First-principles data

Formula  Space group  Case  Theory  Remark  Result  experiment
strontium zirconate  Imma  -  optB86b-vdW  doubtful: it includes the strain energy of another functional's geometry  ΔHf -3.57 eV per atom  SrZrO3 (Pnma): formation enthalpy = -422.6 kcal/mol, or -3.665 eV/atom (298 K)
OsSbSe (010) surface  P2_1/c  t_film = 6.3 Å  DFT-PBEsol  -  mean nearest-neighbour (NN) spacing 2.470 Å; slab thickness d between the centres of the outermost atoms 4.972 Å; minimum nearest-neighbour distance 2.369 Å  -
rutile iridium oxide (110) surface  -  t_film = 12.8 Å  SevenNet-0 (machine-learned potential)  -  surface formation energy 0.93 J/m²  -
Nb3Au2  -  (001) film, about 8 Å thick, with Hg for the outermost Au  DFT-PBEsol  -  workfunction 4.64 eV  -
ordered AlAs0.25P0.75  P6_3mc  -  DFT (LDA)  doubtful: it includes the strain energy of another functional's geometry  ΔHf -0.57 eV per atom  -
YPaO4 (yttrium protactinium oxide)  I4_1/amd  (110) slab, t_film = 7.5 Å  DFT-r2SCAN  -  surface formation energy 1.36 J/m²  -
Hf3C2N (001) surface  Immm  t_film = 9.7 Å  DFT-PBEsol  -  mean nearest-neighbour (NN) spacing 2.206 Å; slab thickness d between the centres of the outermost atoms 8.013 Å; minimum nearest-neighbour distance 2.144 Å  -
BST50  Pm  neutral oxygen interstitial (O_i), calculated in a cell of 30 atoms  DFT-r2SCAN  -  calculated max. energy gap near EF 2.351 eV; calculated energy gap between occupied and unoccupied states 2.351 eV  Ba0.5Sr0.5TiO3 (alloy, Pm-3m): optical gap = 3.2 eV (film, spin-coated at 8000 rpm on Si(100), annealed 850 C, reflectance Tauc plot)
W  Im-3m  Cu substituting for W, 1 in 32  DFT-PBEsol  doubtful  ΔE_sub 1.48 eV  -
AgGa2 intermetallic  P4/mmm  neutral vacancy on the gallium sublattice (VGa), calculated in a cell of 24 atoms  DFT (LDA)  -  DOS within ~0.4 eV of EF 0.356 states/eV per atom  -
CuCd2ScS4 (copper cadmium scandium sulfide)  I-42m  -  DFT-PBE  -  cell volume per atom 23.5 Å^3/atom  -
TaVF (tantalum vanadium fluoride)  Cm  (010) slab, t_film = 6.1 Å  DFT (LDA)  -  DOS within ~0.2 eV of EF 0.841 states/eV per atom  -
orthorhombic germanium selenide  -  ultrathin sheet, 3 monolayers  DFT (LDA)  -  E_vac − E_CBM 3.92 eV  GeSe (Pnma): electron affinity = 4.27 eV (ionisation energy less the band gap)
MgZnO2  P3m1  (11-20) surface, 9.9 Å film  DFT-PBE  -  IP 5.77 eV  -
BaMg4Si3 (barium magnesium silicide)  P4/mmm  germanium substituting for silicon (GeSi) (9-fold site), doped with 16.7% germanium  DFT-PBE  -  DOS within ~0.4 eV of EF 0.173 states/eV per atom  -
VNbC2  P-6m2  -  DFT-PBEsol  -  cell volume per atom 9.9 Å^3/atom  -
Sn2Si4C3Ge3  Pmm2  neutral C-on-Sn antisite, 24-atom cell  DFT-PBEsol  -  DOS within ~0.4 eV of EF 0.108 states/eV per atom  -
HfSSe  P-3m1  antimony substituting for hafnium (SbHf) (next to 6 Se), 1 in every 8 substituted  PBE+D3(BJ)  -  cell parameter a 3.687 Å; cell length c 11.86 Å; average of the 6 shortest interatomic distances from the doping site 2.724 Å; volume change per atom 1.856 %  -
AlBN2 (11-20) surface  P3m1  t_film = 8.6 Å  DFT-PBE  -  IP 5.12 eV  -
Mo3Se4S2  -  sheet  r²SCAN+rVV10  -  E_vac − E_CBM 4.11 eV  -
Ca3MnO4 (calcium manganese oxide)  C2/m  scandium substituting for calcium (ScCa) (site 1 of 2), 16.7% Sc doping, in-plane biaxial strain of +0.5%, (010) orientation (pseudocubic {110})  PBE+U  doubtful: the moment doesn't fit the electron count, so bands are partly filled on this k-mesh  cell spin magnetic moment 9.112 μB; maximum local spin moment 4.493 μB  -
Rb2KScH6 (rubidium potassium scandium hydride)  Fm-3m  -  MACE-MPA-0 (machine-learned potential)  -  cell volume per atom 19.5 Å^3/atom  -
beta-indium monoselenide  P6_3/mmc  ultrathin sheet, 2 monolayers  PBE+D3(BJ)  -  E_vac − E_CBM 4.60 eV  InSe (layered, R3m): electron affinity = 4.45 eV (few layers)
Zr5CN4  C2/m  (100) surface, 14.0 Å film  DFT-PBEsol  -  surface formation energy 2.84 J/m²  -